{"compound": "HfAlC2", "space_group": "R-3m", "method": "r2SCAN", "density [g/cm³]": 8.511, "average nearest-neighbor distance ⟨dNN⟩ [angstrom]": 2.225, "a [angstrom]": 3.215, "cell parameter along the c axis [angstrom]": 15.00, "mean distance between the aluminum site and the 6 closest atoms [angstrom]": 2.212}
{"compound": "PdNi3Si4", "space_group": "R3, No. 146", "method": "PBE", "density [g/cm³]": 6.646, "average nearest-neighbor distance ⟨dNN⟩ [angstrom]": 2.405, "a [angstrom]": 6.505, "cell parameter along the c axis [angstrom]": 8.076, "mean distance between the palladium site and the 13 closest atoms [angstrom]": 2.670}
{"compound": "vacancy-ordered double perovskite Rb2WCl6", "experiment": "a = 10.02 Å (synchrotron powder X-ray diffraction)", "method": "PBEsol", "density [g/cm³]": 3.959, "average nearest-neighbor distance ⟨dNN⟩ [angstrom]": 2.610, "a [angstrom]": 9.838, "mean distance between the rubidium site and the 12 closest atoms [angstrom]": 3.480}
{"compound": "CuSe3", "space_group": "P4/mmm, No. 123", "method": "PBE+D3(BJ)", "density [g/cm³]": 5.967, "average nearest-neighbor distance ⟨dNN⟩ [angstrom]": 2.412, "a [angstrom]": 2.726, "cell parameter along the c axis [angstrom]": 11.25, "mean distance between the copper site and the 6 closest atoms [angstrom]": 2.586}